Calculated properties

formula; space group; case; experiment; theory; remark; result
MgNiSi; P4/nmm, No. 129; (100) surface plane, 5.8 Å thin film; -; HSE06 hybrid DFT; -; work function 4.38 eV
NiSe2 (nickel diselenide); I41/amd, No. 141; -; NiSe2 (Pa-3): formation enthalpy = -108.78 kJ/mol, or -0.37582 eV/atom; r2SCAN meta-GGA; -; formation energy -0.31 eV atom⁻¹
Sc2Ni2Si; Immm, No. 71; (100) surface plane, 7.8 Å thin film; -; r2SCAN meta-GGA; -; work function 3.96 eV
TiTaGe; P-62m, No. 189; -; -; r2SCAN meta-GGA; -; "cell length a 6.868 Å; c-axis lattice parameter 3.588 Å; density ρ 10.24 g/cm3; mean nearest-neighbor separation 2.604 Å; mean separation ⟨d⟩ between titanium and its 12 closest neighbors 2.861 Å"
Zn3GeSb4; I-42m, No. 121; neutral Zn_i center, supercell of 32 atoms; -; r2SCAN meta-GGA; -; density of states N(E) averaged over approximately EF ± 0.4 eV 0.371 states/eV per atom
LiNbO3-type ZnSnO3; R3c; Be substituting for Zn, 1 in 8; undoped ZnSnO3 (R3c): band gap = 3.4 eV; HSE06 hybrid DFT; -; "theoretical widest gap in the density of states around EF 3.221 eV; theoretical energy separation between the highest filled and lowest empty states 3.221 eV"
chalcopyrite cadmium silicon diarsenide; I-42d, No. 122; S_As center, 1 in every 16 substituted; undoped CdSiAs2 (I-42d): band gap = 1.55 eV; WC; -; "theoretical widest gap in the density of states around EF 0.386 eV; theoretical energy separation between the highest filled and lowest empty states 0.000 eV"
TiWSi; Pnma, No. 62; neutral Va_Ti center, supercell of 24 atoms; -; HSE06 hybrid DFT; -; density of states N(E) averaged over approximately EF ± 0.4 eV 0.278 states/eV per atom
Sr2CoTeO6; P21/c, No. 14; Mn_Co center, 1 in every 4 substituted; -; r2SCAN meta-GGA; -; "cell length a 5.659 Å; lattice parameter b 5.631 Å; c-axis lattice parameter 9.755 Å; mean distance between the dopant and its 6 nearest neighbours 2.114 Å; volume change per atom 0.818 %"
NbVAl6; P4/mmm; neutral Al vacancy (next to 8 Al, 2 Nb and 2 V), 32-atom cell, from the pure elements; -; PET-OMAD-S (machine-learned potential); -; ΔEf 2.08 eV
Sr7In3O2; P2/m, No. 10; neutral Va_Sr center (site 4 of 4), supercell of 24 atoms; -; HSE06 hybrid DFT; -; density of states N(E) averaged over approximately EF ± 0.4 eV 0.407 states/eV per atom
MgNi4As2; P42/mnm, No. 136; (001) surface plane, 3.7 Å thin film; -; HSE06 hybrid DFT; doubtful: it includes the strain energy of another functional's geometry; surface energy 1.42 J m-2
wolframite-type indium orthovanadate; P2/c, No. 13; (001) surface plane, 9.8 Å thin film; -; N12; -; conduction band minimum below the vacuum level 5.08 eV
HfNi2ZnAl4; I4/mmm; neutral Hf-on-Zn antisite, 32-atom cell; -; r2SCAN+rVV10; -; density of states N(E) averaged over approximately EF ± 0.4 eV 0.392 states/eV per atom
CuPbF6; P-1, No. 2; Au_Cu center, 1 in every 4 substituted; -; r2SCAN meta-GGA; doubtful: the run may have ended in a false, metastable or unconverged electronic or spin state; net spin magnetic moment per cell 2 Bohr magnetons
ScHf4Zn5; P4/mmm, No. 123; (110) surface plane, 9.2 Å thin film; -; HSE06 hybrid DFT; -; work function 4.20 eV
TiCrAl4Ga2; P4/mmm, No. 123; -; -; MACE-MPA-0 (machine-learned potential); -; mixing enthalpy with respect to P4/mmm TiCrAl6 and P4/mmm TiCrGa6 -8.448 meV/atom
Ga2AlInTeSeS2; Cm, No. 8; -; -; r2SCAN+D3(BJ); -; hole effective mass mh* harmonically averaged over directions 0.391 m₀
Sn2SiGeTe6; P31m, No. 157; -; -; r2SCAN+rVV10; -; formation energy -0.17 eV atom⁻¹
L12 YTl3; -; (111) surface plane, 8.1 Å thin film; -; HSE06 hybrid DFT; doubtful; density of states N(E) averaged over approximately EF ± 0.2 eV 0.490 states/eV per atom
BSi2P; I-42d, No. 122; -; -; DFT (PBEsol); -; Debye temperature from elastic constants 793.9 K
BeTl2SiTe4; I-42m, No. 121; (100) surface plane, 8.3 Å thin film; -; HSE06 hybrid DFT; -; conduction band minimum below the vacuum level 4.78 eV
Ba2UCuO6; I4/m, No. 87; S_O center (4-fold site), 1 in every 18 substituted; -; SevenNet-0 (machine-learned potential); -; substitution energy 2.47 eV
Y4Pd2Ag; R-3m; (10-11) surface, 12.6 Å film; -; r2SCAN meta-GGA; -; "mean nearest-neighbor separation 2.889 Å; slab thickness between the outermost nuclei 11.61 Å; shortest interatomic distance d_min 2.770 Å"
ZnO (zinc monoxide); I4/m, No. 87; (100) surface plane, 8.2 Å thin film; bulk ZnO (hexagonal, P63mc): band gap = 3.35 eV; DFT (PBEsol); -; theoretical lowest direct band-gap energy E_dir 1.520 eV
Hf3S4Se2; P31m, No. 157; -; -; r2SCAN+D3(BJ); -; "cell length a 6.355 Å; c-axis lattice parameter 6.014 Å"
In7GaP6Sb2; Cm, No. 8; Ge_In center (site 4 of 5), 1 in every 14 substituted; -; HSE06 hybrid DFT; -; "theoretical widest gap in the density of states around EF 0.579 eV; theoretical energy separation between the highest filled and lowest empty states 0.000 eV"
Ti2NbCN2; I4/mmm, No. 139; neutral Va_C center, 30-atom simulation cell, with respect to the elemental phases; -; DFT (PBEsol); -; ΔEf 0.44 eV
Sn2Si5Ge7; P1, No. 1; neutral Ge_Si center (site 1 of 5), supercell of 28 atoms; -; r2SCAN meta-GGA; -; "average outward displacement of the defect's nearest neighbors 0.041 Å; maximum change in position of a host atom 0.044 Å"
Hf4AuZnC2; P-6m2, No. 187; (11-20) surface plane, 8.1 Å thin film; -; vdW-DF3-opt2; -; work function 3.75 eV
A15 triniobium germanide; Pm-3n, No. 223; Na_Nb center, 1 in every 24 substituted; -; SCAN+rVV10; -; density of states N(E) averaged over approximately EF ± 0.4 eV 0.871 states/eV per atom
Ca4La; R-3m; -; -; vdW-DF-C09; doubtful: it includes the strain energy of another functional's geometry; formation energy 0.06 eV atom⁻¹